Task: estimate the PBEsol result for cadmium tin aluminum oxide (CdSnAl4O8) (space group C2/m).
Answer: formation energy per atom -2.22 eV/atom

Q: What does PBE give for WNb2 intermetallic (space group P-3m1)?
A: The lowest zone-center optical phonon frequency (negative if imaginary) is 144.8 cm^-1.

Q: What does PET-OMAD-S (machine-learned potential) give for KLaTi2O6 (space group Amm2)?
A: The mean atomic volume is 12.0 A^3/atom.

Q: What does PBEsol give for MgZn3Te4 (space group Pm)?
A: The formation energy per atom is -0.49 eV/atom.

Task: estimate the PBE result for a sheet of WMoS4 (-1.5% biaxial strain in its plane) (remark: doubtful).
Answer: electron effective mass m* 0.70 m₀

Q: What does r2SCAN give for a freestanding sheet of stannic sulfide (in-plane strain: +3%, biaxial)?
A: The electron affinity (EA) is 5.30 eV.

Q: What does RPBE give for ordered Si0.5Sn0.5 (space group P6_3mc)?
A: The calculated electronic band gap is 0.19 eV.

Q: What does PET-OMat-S (machine-learned potential) give for ordered Sn0.5Si0.5O2 (space group Cmmm) ((001) in-plane biaxial strain of +1.5%)?
A: The E_strain is 5.024 meV atom⁻¹ and the mean in-plane stress (negative in compression) is 5.131 GPa.

Q: What does PET-OMAD-S (machine-learned potential) give for V2SiC (space group P4/mmm)?
A: The mean atomic volume is 11.4 A^3/atom.

Task: estimate the GLLB-SC result for ordered Ga0.75Al0.25N (space group Pm).
Answer: hole effective mass (harmonic mean over directions) 0.522 m₀

Task: estimate the MACE-MPA-0 (machine-learned potential) result for La3TiAl2O9 (space group P4/mmm).
Answer: polycrystalline shear modulus in the Voigt-Reuss-Hill approximation 109.9 GPa, Hill-averaged Young's modulus 278.4 GPa, elastic tensor component C11 338.0 GPa, elastic tensor component C12 132.2 GPa, elastic tensor component C13 136.8 GPa and elastic tensor component C33 306.2 GPa

Task: estimate the PET-OMat-S (machine-learned potential) result for barium zirconium titanium oxide (Ba3ZrTi2O9) (space group P4mm) (at 20 GPa).
Answer: mean atomic volume 12.5 A^3/atom

Q: What does PBEsol give for Sn3PtS7Se (space group R3m) (uniaxially strained by +0.5% along [0001]) (remark: doubtful)?
A: The electron effective mass m* is 0.50 m₀.

Task: estimate the r2SCAN result for MnP-type PdSn ((100) in-plane biaxial strain of -2%).
Answer: d_max from Pd to its first coordination shell 3.257 Å and (100) out-of-plane strain 2.592 %

Q: What does MACE-MPA-0 (machine-learned potential) give for spinel trinickel tetrasulfide?
A: The mean atomic volume is 15.2 A^3/atom.
Experiment gives it a volume of 16.05 Å³/atom (diffraction).

Task: estimate the MACE-MPA-0 (machine-learned potential) result for Ba2LaPaO6 (space group Fm-3m).
Answer: lowest zone-center optical phonon frequency (negative if imaginary) -169.6 cm^-1